As measured, Cu5Si2S7 (Cc) has a volume of 17.54 Å³/atom (diffraction). At the DFT-r2SCAN level, Cu5Si2S7 (space group Cc) shows a V/N of 17.4 Å³/atom.
At the r²SCAN+rVV10 level, cobalt iridium telluride (CoIrTe4) (space group P2/m) shows a V/N of 23.5 Å³/atom.
According to DFT-r2SCAN, the (110) surface of MgHf2Pt2 (space group P4/mbm) (ending in half a plane of Mg over Hf) has a specific surface energy of 1.82 J m-2.
At the r²SCAN+rVV10 level, the In2Te2Se(010) surface (space group Cc) (terminated by TeSe over In) shows a calculated band gap at the surface of 1.30 eV.
According to r²SCAN+rVV10 with HSE06 band edges, a molybdenum interstitial in tungsten molybdenum selenide (WMoSe4) (space group Cmm2) (under the most favorable growth conditions for the defect) has a formation energy at the VBM for charge state +4 of 4.56 eV, a formation energy at the VBM for charge state +3 of 3.77 eV, a formation energy at the VBM for charge state +2 of 3.57 eV, a formation energy at the VBM for charge state +1 of 3.86 eV, a formation energy at the VBM for charge state 0 of 4.87 eV and a formation energy at the VBM for charge state -1 of 6.06 eV.
According to DFT-r2SCAN, a random solid solution of AlxTi1−xB2 (x = 0.75) (space group P6/mmm) has a mean first-shell distance R for Al–B pairs of 2.38 Å and a mean first-shell distance R for Ti–B pairs of 2.39 Å.
According to r²SCAN+rVV10 with HSE06 band edges, a tin interstitial in zirconium tin fluoride (ZrSnF6) (space group P2/c) (remark: further charges may be stable) has a zero-phonon line for hole capture in charge state 0 of 2.86 eV, a Franck–Condon shift for hole capture at charge 0 of 1.23 eV, an average phonon energy ⟨ħω⟩ for hole trapping at a defect of charge 0 of 31 meV, a classical NMP hole-capture barrier (initial charge state 0) of 0.54 eV, a peak emission energy Eem for hole capture at charge 0 (if radiative) of 1.64 eV and a PL FWHM (300 K, hole capture, initial charge 0) of 0.63 eV.
According to r²SCAN with HSE06 band edges, Mg on Sc's site in ScAlN2 (space group Pmc21) (remark: further charges may be stable) has a (0/-1) defect level above the top of the valence band of 0.60 eV and a (0/-1) defect level below the bottom of the conduction band of 3.62 eV.
At the r²SCAN with HSE06 band edges level, nitrogen replacing oxygen in Pb2B2O5 (space group P1) (Wyckoff position 1a at (0.3, 0.27, 0.84), chemical potentials most favourable to the defect) shows a formation energy ΔEf with the Fermi level at the center of the bandgap of 2.64 eV.
According to DFT-r2SCAN, a neutral O vacancy in BiCuOSe (space group P4/nmm) (O-rich) has a defect formation energy without geometry optimisation of 3.68 eV and a change in net magnetic moment of 0.0 Bohr magnetons.
According to DFT-HSE06, B on Ga's site next to Se on As's site in zinc-blende GaAs (space group F-43m) (remark: shallow levels aren't counted) has a charge state stable across the entire band gap of 1 e.
According to r²SCAN+rVV10 with HSE06 band edges, thulium replacing gallium in gallium aluminum antimonide (GaAl4Sb5) (space group Imm2) (under the most favorable growth conditions for the defect) has a formation energy ΔEf with the Fermi level at the center of the bandgap of 1.95 eV.
At the DFT-r2SCAN level, the intermetallic TmNi4Cd(111) surface (space group F-43m) (terminated by Cd over Ni and, on the other side, terminated by 3 Ni over Tm) shows a mean E_surf of 1.93 J m-2 and a directionally averaged mean tensile surface stress f of 1.3 N/m.
At the PBE0 level, lanthanum replacing zirconium neighboring tantalum replacing hafnium in hafnium zirconate (space group Pc) (ordered alloy phase) (remark: some electrons of La_Zr–Ta_Hf(-4) may be the host's own) shows a (-1/-4) defect level above the top of the valence band of 5.54 eV.
At the DFT-r2SCAN level, Sr3B2S6 (space group C2/c) shows a shortest B–S bond length of 1.81 Å and a shortest Sr–S bond length of 3.03 Å.
At the DFT-r2SCAN level, paired Ga-on-Y and Y-on-Ga antisites in perovskite YGaO3 (charge: 0) shows an energy required to interchange two atoms on nearby lattice sites of 2.64 eV.